{"compound": "hcp Y", "space_group": "P63/mmc", "method": "AM05", "remark": "without LO-TO splitting", "ω_max(Γ) [cm⁻¹]": 158}
{"compound": "MoReO6", "space_group": "P4mm", "method": "SevenNet-0 (machine-learned potential)", "remark": "without LO-TO splitting", "ω_max(Γ) [cm⁻¹]": 935}
{"compound": "NbBiBr8", "space_group": "C2/m", "method": "PET-OMat-S+D3(BJ) (machine-learned potential)", "remark": "without LO-TO splitting", "ω_max(Γ) [cm⁻¹]": 276}
{"compound": "LaGe2", "space_group": "P6/mmm", "method": "LDA", "remark": "without LO-TO splitting", "ω_max(Γ) [cm⁻¹]": 191}
{"compound": "GaLiS2", "space_group": "P3m1", "method": "PBEsol", "remark": "without LO-TO splitting", "ω_max(Γ) [cm⁻¹]": 472}
{"compound": "CuPt", "space_group": "P4/mmm", "system": "under an applied pressure of 9 GPa", "method": "PBEsol", "remark": "without LO-TO splitting", "ω_max(Γ) [cm⁻¹]": 261}
{"compound": "HfNI", "system": "atomically thin sheet, -2% equibiaxial in-plane strain", "method": "PBEsol", "remark": "without LO-TO splitting", "ω_max(Γ) [cm⁻¹]": 625}
{"compound": "TaWAl", "space_group": "P-6m2", "method": "PBEsol", "remark": "without LO-TO splitting", "ω_max(Γ) [cm⁻¹]": 248}
{"compound": "InPS2", "space_group": "P-6m2", "method": "PET-MAD-S 1.6 (machine-learned potential)", "remark": "without LO-TO splitting", "ω_max(Γ) [cm⁻¹]": 408}
{"compound": "TiTaAl6", "space_group": "Cmmm", "method": "PET-MAD-S 1.6 (machine-learned potential)", "remark": "without LO-TO splitting", "ω_max(Γ) [cm⁻¹]": 373}
{"compound": "InS", "system": "atomically thin sheet", "method": "PET-OMAD-S+D3(BJ) (machine-learned potential)", "remark": "without LO-TO splitting", "ω_max(Γ) [cm⁻¹]": 297}
{"compound": "InGa3P4", "space_group": "Amm2", "method": "GFN1-xTB (tight binding)", "remark": "without LO-TO splitting", "ω_max(Γ) [cm⁻¹]": 337}
{"compound": "ordered Hf0.5Zr0.5C", "space_group": "P4/mmm", "method": "rev-vdW-DF2", "remark": "without LO-TO splitting", "ω_max(Γ) [cm⁻¹]": 592}
{"compound": "ordered BiI0.5Br0.5", "space_group": "Cm", "method": "PET-MAD-S 1.6+D3(BJ) (machine-learned potential)", "remark": "without LO-TO splitting", "ω_max(Γ) [cm⁻¹]": 142}
{"compound": "ordered Hf0.625Ti0.375N", "space_group": "C2/m", "method": "MACE-MPA-0 (machine-learned potential)", "remark": "without LO-TO splitting", "ω_max(Γ) [cm⁻¹]": 555}
{"compound": "TiSi", "space_group": "Cmmm", "system": "+2% strain along [010], no Poisson relaxation", "method": "PBE", "remark": "without LO-TO splitting", "ω_max(Γ) [cm⁻¹]": 343}
{"compound": "FePd", "space_group": "Pm-3m", "method": "LDA", "remark": "not the ground state; without LO-TO splitting", "ω_max(Γ) [cm⁻¹]": 183}
{"compound": "CrNaSe2", "space_group": "R-3m", "method": "PBE", "remark": "without LO-TO splitting", "ω_max(Γ) [cm⁻¹]": 257}
{"compound": "CuAgO", "space_group": "Cmme", "system": "-1% [001] uniaxial strain", "method": "PBEsol", "remark": "without LO-TO splitting", "ω_max(Γ) [cm⁻¹]": 677}
{"compound": "rock-salt LaAs", "method": "optB88-vdW", "remark": "without LO-TO splitting", "ω_max(Γ) [cm⁻¹]": 130}
{"compound": "GaRbF4", "space_group": "I-4m2", "method": "PET-MAD-S 1.6 (machine-learned potential)", "remark": "without LO-TO splitting", "ω_max(Γ) [cm⁻¹]": 625}
{"compound": "AuTi", "space_group": "Pm-3m", "system": "at the lattice parameters of TiPt", "method": "PBEsol", "remark": "without LO-TO splitting", "ω_max(Γ) [cm⁻¹]": 182}
{"compound": "CoPd2Ni", "space_group": "Pmm2", "method": "EAM (force field)", "remark": "without LO-TO splitting", "ω_max(Γ) [cm⁻¹]": 256}
{"compound": "Cu5Nb", "space_group": "P6322", "method": "PET-MAD-S 1.6 (machine-learned potential)", "remark": "without LO-TO splitting", "ω_max(Γ) [cm⁻¹]": 247}
{"compound": "B11 AgZr", "space_group": "P4/nmm", "system": "(100)-plane biaxial strain: -1.5%, cell clamped out of plane", "method": "PBEsol", "remark": "without LO-TO splitting", "ω_max(Γ) [cm⁻¹]": 223}
{"compound": "Sb2SeTe2", "system": "atomically thin sheet, -0.5% equibiaxial in-plane strain", "method": "SevenNet-l3i5 (machine-learned potential)", "remark": "without LO-TO splitting", "ω_max(Γ) [cm⁻¹]": 176}
{"compound": "Al2Ni", "space_group": "Immm", "method": "PBE", "remark": "without LO-TO splitting", "ω_max(Γ) [cm⁻¹]": 440}
{"compound": "rock-salt ScP", "method": "r2SCAN", "remark": "without LO-TO splitting", "ω_max(Γ) [cm⁻¹]": 305}
{"compound": "B1 InSb", "method": "PBE", "remark": "without LO-TO splitting", "ω_max(Γ) [cm⁻¹]": 93, "experiment": "InSb (zinc blende, F-43m): highest zone-centre phonon = 180 cm⁻¹ (Raman spectroscopy)"}
{"compound": "Ge5Si", "space_group": "P2/m", "method": "GFN1-xTB (tight binding)", "remark": "without LO-TO splitting", "ω_max(Γ) [cm⁻¹]": 315}
{"compound": "ScAlO3", "space_group": "R3c", "method": "MACE-MPA-0 (machine-learned potential)", "remark": "without LO-TO splitting", "ω_max(Γ) [cm⁻¹]": 694}
{"compound": "L21 ZnNi2Ge", "method": "PET-OMat-S (machine-learned potential)", "remark": "without LO-TO splitting", "ω_max(Γ) [cm⁻¹]": 208}